{"compound": "In3GaP4", "space_group": "R3m", "system": "on the lattice of In3GaAs4", "method": "DFT-r2SCAN", "calculated smallest valence-to-conduction band gap at the same k-point [eV]": 0.181, "observed": "In0.75Ga0.25P (P63mc): band gap 1.6 eV (nanostructure, 10 K, photoluminescence assigned to band-to-band emission)"}
{"compound": "RbCdScN2", "space_group": "P-4m2", "method": "B3LYP", "calculated smallest valence-to-conduction band gap at the same k-point [eV]": 2.545}
{"compound": "ferroelectric LiTaO3", "space_group": "R3c", "method": "DFT-PBEsol", "calculated smallest valence-to-conduction band gap at the same k-point [eV]": 3.725, "observed": "smallest direct gap 4.9 eV (298 K)"}
{"compound": "zincblende zinc monosulfide", "system": "under biaxial strain of +1% in the (111) plane", "method": "GW (G0W0@PBE)", "calculated smallest valence-to-conduction band gap at the same k-point [eV]": 3.135, "observed": "unstrained ZnS (sphalerite, F-43m): band gap 3.6 eV (at Γ)"}
{"compound": "B3N2As", "space_group": "Cm", "system": "on the lattice of B3N2P", "method": "rev-vdW-DF2", "calculated smallest valence-to-conduction band gap at the same k-point [eV]": 1.405}
{"compound": "CsMgF3", "space_group": "Pm-3m", "method": "HSE06@PBE", "calculated smallest valence-to-conduction band gap at the same k-point [eV]": 9.050}
{"compound": "SnSi2O6", "space_group": "C222", "method": "HSE03", "calculated smallest valence-to-conduction band gap at the same k-point [eV]": 4.835}
{"compound": "calcium magnesium tungstate", "space_group": "Fm-3m, #225", "method": "DFT-HSE06", "calculated smallest valence-to-conduction band gap at the same k-point [eV]": 4.108}
{"compound": "monoclinic ZrO2", "space_group": "P21/c", "system": "-4.5% biaxial strain in the (001) plane", "method": "GW (G0W0@PBEsol)", "calculated smallest valence-to-conduction band gap at the same k-point [eV]": 5.748, "observed": "unstrained ZrO2 (monoclinic, P21/c): smallest direct gap 5.3 eV (electron energy loss spectroscopy)"}
{"compound": "β-trigermanium tetranitride", "system": "P63/m symmetry prior to optimization", "method": "HSE06@PBE", "calculated smallest valence-to-conduction band gap at the same k-point [eV]": 3.421}
{"compound": "ordered Hf0.5Zr0.5O2", "space_group": "P21/c, #14", "system": "using the HfVO4 cell parameters", "method": "DFT-PBE", "calculated smallest valence-to-conduction band gap at the same k-point [eV]": 4.213}
{"compound": "Au2AsPO8", "space_group": "C2, #5", "system": "+1.5% equibiaxial strain in (001), other strain components zero", "method": "DFT-PBE", "calculated smallest valence-to-conduction band gap at the same k-point [eV]": 1.690}
{"compound": "lead zirconate titanate 50/50", "space_group": "P4/mmm, #123", "method": "optB86b-vdW", "calculated smallest valence-to-conduction band gap at the same k-point [eV]": 2.268}
{"compound": "indium gallium aluminum arsenide (In2GaAlAs4)", "space_group": "Pmm2, #25", "system": "under biaxial strain of +1.2% in the (010) plane", "method": "DFT-PBEsol", "remark": "doubtful: the gap is so narrow that the bands may be crossed or inverted", "calculated smallest valence-to-conduction band gap at the same k-point [eV]": 0.030}
{"compound": "zhangpeishanite (BaFCl)", "system": "at 0.5 GPa", "method": "PBEsol+D3", "calculated smallest valence-to-conduction band gap at the same k-point [eV]": 5.649}
{"compound": "tetradymite-type Sb2SeTe2", "system": "+3% equibiaxial strain in (0001), other strain components zero", "method": "r2SCAN+rVV10", "remark": "doubtful: the gap is so narrow that the bands may be crossed or inverted", "calculated smallest valence-to-conduction band gap at the same k-point [eV]": 0.136, "observed": "unstrained Sb2SeTe2 (R-3m): band gap 0.34 eV (296 K, optical transmission)"}